When ordered ZnS0.5Te0.5 (I-42d) is calculated with PBEsol, the compression modulus is 62 GPa. We ran SevenNet-0 (machine-learned potential) on Ta4CdC2As (P-6m2) and found that its lowest ω_opt(Γ) (< 0 if imaginary) is 39.56 cm⁻¹. When ZrRhAl5 (P4/mmm) (-1.6% biaxial strain in the (100) plane) is calculated with SCAN, the electronic density of states near the Fermi level (within about 0.2 eV) is 0.307 states/eV per atom. When TiMo3V2N6 (P3m1) is calculated with PBEsol, the calculated energy band gap is 0.00 eV. We ran GAM on Cd2Be4Se3Te3 (P3m1) and found that its calculated smallest direct gap is 0.513 eV. When Rb2CaBr2I2 (I4/mmm) (on the lattice of Rb2CaCl2I2) is calculated with DD-r²SCANH, the calculated smallest direct gap is 6.575 eV. When Sc2O3 (scandium(III) oxide) (Pbca) (+1.2% biaxial strain in the (100) plane) is calculated with r2SCAN, the conduction-band effective mass is 2.52 m0. We ran MACE-MPA-0 (machine-learned potential) on TiMnSe8 (P422) and found that its Voigt–Reuss–Hill shear modulus is 16.49 GPa, its VRH Young's modulus is 41.15 GPa, its C11 is 54.78 GPa, its C12 is 20.20 GPa, its C13 is 6.06 GPa and its C33 is 70.78 GPa. We ran r2SCAN on PtTi4Al5 (P4/m) (+1.2% uniaxial strain along [001]) and found that its electronic density of states near the Fermi level (within about 0.2 eV) is 0.538 states/eV per atom, its energy difference ΔE with respect to the unstrained lattice is 0.445 meV/atom and its σ_uniaxial (tensile > 0) is 0.931 GPa. When KLiCrO4 (I-4) (+2% biaxial strain in the (001) plane) is calculated with r²SCAN+rVV10, the calculated energy band gap is 3.33 eV. When V4CrCo3 (P4/mmm) (+1% biaxial strain in the (001) plane) is calculated with PBEsol, the magnetization M is 0.57 μB per atom. We ran N12-SX on K2CuCoH6 (P-3m1) and found that its calculated energy band gap is 2.62 eV. We ran mBEEF on ordered Hf0.5Ti2.5Sn2 (P4/m) and found that its enthalpy of formation is -0.32 eV/atom. When Hg2Mg3S4Se (R3m) (+4.5% shear strain between [11-20] and [0001]) is calculated with r2SCAN, the conduction-band effective mass is 0.16 m0. We ran optB88-vdW on 6R-tantalum(IV) selenide (at 4.5 GPa) and found that its calculated energy band gap is 0.00 eV. When TaSe2 (P63/mmc) at ambient pressure is measured, the band gap is 0 eV (a metal, no gap). When CsCuAs (C2/m) (-1.5% biaxial strain in the (100) plane) is calculated with r²SCAN+D3(BJ) (remark: doubtful: the k-mesh, or the interpolation on it, may be too coarse), the energy difference ΔE with respect to the unstrained lattice is 2.771 meV/atom and the mean in-plane normal stress in the tension-positive convention is -0.893 GPa. When KCN5O2 (Cc) is calculated with SevenNet-0 (machine-learned potential) (remark: without LO-TO splitting), the highest phonon wavenumber at q = 0 (without LO–TO splitting) is 1378 cm⁻¹. We ran BEEF-vdW on Co3Ni2AgIn2 (R3m) and found that its magnetization M is 0.62 μB per atom. When ReB3 (R-3m) (+3% biaxial strain in the (0001) plane, other dimensions held) is calculated with PBEsol, the electronic density of states near the Fermi level (within about 0.2 eV) is 0.368 states/eV per atom, the energy difference ΔE with respect to the unstrained lattice is 32.87 meV/atom and the mean in-plane normal stress in the tension-positive convention is 18.29 GPa. When LiCaCl3 (Cmc21) is calculated with HSE06+D3, the volume is 22.5 A^3/atom. We ran M06-2X on NaLiRaSnS4 (I-4) and found that its calculated smallest direct gap is 5.887 eV and its median optical transition energy is 9.570 eV. We ran r2SCAN on Ti4NiGaN2 (P-6m2) (-0.5% uniaxial strain along [1-100]) and found that its lattice parameter along the a axis is 2.963 Å, its cell parameter along the c axis is 12.96 Å, its ρ is 5.844 g/cm3, its average nearest-neighbor distance is 2.224 Å, its min. Ga–1NN distance is 2.765 Å and its longest Ga–X distance (X = first-shell neighbor) is 2.978 Å. We ran HSE06 on vacancy-ordered double perovskite caesium hexachloroplatinate (-0.8% uniaxial strain along [110]) and found that its calculated smallest direct gap is 3.439 eV. In experiments on unstrained Cs2PtCl6 (Fm-3m), the optical gap is 2.16 eV (powder). We ran MS1 on P (elemental phosphorus) (Pa-3) and found that its calculated energy band gap is 1.93 eV. In the lab, P (orthorhombic black phosphorus (A17), Cmce) shows a band gap of 0.35 eV.